Simulation summary

r2SCAN run on Pd₄NiIn₅ (P4/mmm) finished: V/N = 17.0 Å3/atom
r2SCAN run on Pt₂NiCu₃ (I4₁/amd) finished: V/N = 12.7 Å3/atom
MACE-MPA-0 (machine-learned potential) run on Cd₃S₂O (Cc) finished: V/N = 22.6 Å3/atom
r2SCAN run on CaRh2B2 (Fddd) finished: V/N = 14.4 Å3/atom; vs measured: volume 14.29 Å³/atom (diffraction)
r2SCAN run on LaYInGa (P4mm) finished: V/N = 26.7 Å3/atom
OFR2 run on Ba4Pt8AsP3 (C222) finished: V/N = 26.1 Å3/atom
SevenNet-l3i5 (machine-learned potential) run on Ni₂AuZn (P4/mmm) finished: V/N = 13.5 Å3/atom
HSE06 run on GeS₂ (Fdd2) (remark: doubtful: it relaxed to a cell whose proportions differ from the given one's by over 8%) finished: V/N = 28.9 Å3/atom; vs measured: volume 24.82 Å³/atom (diffraction)
PBEsol run on TaMoSi₂C₄ (P3m1) finished: V/N = 11.7 Å3/atom
PET-OMat-S (machine-learned potential) run on Sc3Mn2IrSn2Ge (Pm) finished: V/N = 18.9 Å3/atom
SevenNet-0 (machine-learned potential) run on Ba₆Sc₃AlO₁₂ (Amm2) finished: V/N = 16.7 Å3/atom
r2SCAN run on Ca4Cd3HgGe4 (I-42m) finished: V/N = 23.8 Å3/atom
PBEsol run on YSc₂Sb₃ (I4/mmm) finished: V/N = 25.9 Å3/atom
rev-vdW-DF2 run on WMoS₃Se (Pm) finished: V/N = 18.5 Å3/atom
PBEsol run on BaCaMo₂O₈ (I4̄) finished: V/N = 14.6 Å3/atom
PBEsol run on AlGa₂B₃N₆ (P31m) finished: V/N = 8.4 Å3/atom